Q: What does GGA-PBE give for Ga2AlN3 in P3m1, no. 156 (P3m1 order with 33% unlike pairs) (remark: doubtful: it includes the strain energy of another functional's geometry)?
A: The formation energy is -0.76 eV/atom.

Q: What does PBE+D3(BJ) give for Pt3Ni2Ge2Si3 in Cmmm, no. 65 (at 16 GPa)?
A: The lattice constant a is 3.933 Å, the lattice constant b is 25.32 Å, the lattice constant c is 2.653 Å, the density is 11.72 g/cm³, the mean distance to the nearest neighbour is 2.386 Å and the shortest distance from Si to its first shell of neighbours is 2.320 Å.

Task: estimate the GGA-PBEsol result for GaAl3O6 in R3, no. 146 (-0.75% biaxial strain in the (11-20) plane).
Answer: volume 8.8 Å³/atom

Task: estimate the PBE+U result for NiZnTe3O8 in C2.
Answer: formation energy -1.53 eV/atom

Q: What does RPBE give for YInN2 in P3m1, no. 156 (remark: doubtful)?
A: The hole mass (harmonic mean over directions) is 2.443 m_e.

Q: What does GGA-PBE give for Li2PtC2 in P-3m1?
A: The density of states within about 0.2 eV of the Fermi level is 0.022 states/eV per atom.

Q: What does RPBE give for FeRu in Pm-3m, no. 221 (+1% biaxial strain in the (001) plane)?
A: The magnetic moment is 0.00 μB/atom.

Task: estimate the CHGNet 0.3.0 (machine-learned potential) result for an isolated sheet of Ba3SnO4 (+1% uniaxial strain along a shortest lattice vector) (remark: doubtful: it relaxed to a cell whose proportions differ from the given one's by over 8%).
Answer: energy relative to the unstrained cell 0.401 meV/atom and uniaxial stress, positive in tension 0.262 N/m

Task: estimate the PET-OMat-S (machine-learned potential) result for MnPd6Ni5 in P4/mmm, no. 123.
Answer: elastic constant C44 104.8 GPa

Q: What does PBE+D3 give for Al3As2Sb in P3m1, no. 156 (+1.5% uniaxial strain along [0001])?
A: The calculated smallest direct gap is 0.638 eV.

Q: What does GGA-PBEsol give for TaNb3AsP3 in Pmm2, no. 25 (+1.5% uniaxial strain along [100])?
A: The longest distance from Ta to its first shell of neighbours is 2.547 Å and the mean transverse strain is -0.463 %.

When LaCoO3 (Pm-3m) at ambient pressure is measured, the volume is 11.15 Å³/atom (diffraction).
Q: What does GGA-PBEsol give for cubic perovskite LaCoO3 (at 7.5 GPa)?
A: The volume is 10.5 Å³/atom.

Q: What does PET-OMat-S (machine-learned potential) give for Hf4Mo2BN in P-3m1, no. 164?
A: The lowest optical phonon at the zone centre (negative if imaginary) is 19.67 cm⁻¹.

Q: What does Stillinger-Weber (force field) give for ZnHgS2 in P-4m2, no. 115 (+1.5% uniaxial strain along [100])?
A: The lowest optical phonon at the zone centre (negative if imaginary) is 91.99 cm⁻¹.

Q: What does GGA-PBE give for a sheet of TaSe2 (+1.5% uniaxial strain along a shortest lattice vector, other dimensions held)?
A: The density of states within about 0.2 eV of the Fermi level is 0.813 states/eV per atom, the energy relative to the unstrained cell is 2.319 meV/atom and the uniaxial stress, positive in tension is 1.403 N/m.

Q: What does GGA-PBEsol give for Zr3Mo4CrN8 in P3m1, no. 156 (+0.8% uniaxial strain along [0001]) (remark: doubtful)?
A: The density of states within about 0.4 eV of the Fermi level is 0.492 states/eV per atom, the energy relative to the unstrained cell is 1.204 meV/atom and the uniaxial stress, positive in tension is 4.636 GPa.

Task: estimate the GGA-PBE result for GeBiInTe4 in P2, no. 3.
Answer: volume 35.2 Å³/atom

Measurements on unstrained CdHgO2 (C2/m) find a volume of 15.04 Å³/atom (diffraction).
Task: estimate the GGA-PBEsol result for CdHgO2 in P4/mmm, no. 123 (+2.4% biaxial strain in the (001) plane).
Answer: volume 13.9 Å³/atom

Q: What does GGA-PBEsol give for WO3 in Pm-3m (-3% uniaxial strain along [001]) (remark: doubtful)?
A: The hole mass (harmonic mean over directions) is 1.681 m_e.

Experiment gives unstrained WN (hexagonal, P-6m2) a density of 15940 kg/m³.
Q: What does GGA-PBEsol give for WN in P63mc (-3.6% biaxial strain in the (0001) plane)?
A: The lattice constant a is 2.785 Å, the lattice constant c is 6.574 Å, the density is 14.87 g/cm³, the mean distance to the nearest neighbour is 2.009 Å, the shortest distance from W to its first shell of neighbours is 2.009 Å and the longest distance from W to its first shell of neighbours is 2.054 Å.

Task: estimate the LDA result for TlIn2P3 in I-4m2, no. 119 (remark: without LO-TO splitting).
Answer: highest zone-center phonon 322 cm-1

Q: What does GGA-PBE give for La2FeAlO6 in Fm-3m (remark: not the ground state; doubtful)?
A: The density of states within about 0.2 eV of the Fermi level is 0.479 states/eV per atom and the spin polarisation near the Fermi level is -99.99 %.

Task: estimate the GGA-PBEsol result for ZrRuGe2Si2 in C2, no. 5.
Answer: volume 15.1 Å³/atom

Experimentally, CsMnI3 (P63/mmc) has a volume of 40.42 Å³/atom (diffraction).
Q: What does LDA give for CsMnI3 in P6_3/mmc, no. 194?
A: The volume is 34.2 Å³/atom.